AgCs₅Se₃ (P6̄2m)
functional: DFT (PBE)
ΔH_f: -0.87 eV/atom

PdPt (P4/nmm), (100) surface, 4.1 Å film
functional: DFT (PBE)
calculated VBM–CBM gap: 0.00 eV

sulvanite Cu₃S₄V, Sn(V), on 1 of 4 sublattice sites
functional: PBE+U
calculated widest band gap in the vicinity of the Fermi level: 1.619 eV
calculated energy gap between occupied and unoccupied states: 0.000 eV
measured: undoped Cu3S4V (P-43m): band gap = 1.3 eV (infrared absorption edge)

Zn2SiGeAs4 (I-4), Bi substituting for Ge, 1 in 4
functional: PBE+D3(BJ)
calculated energy gap between occupied and unoccupied states: 0.000 eV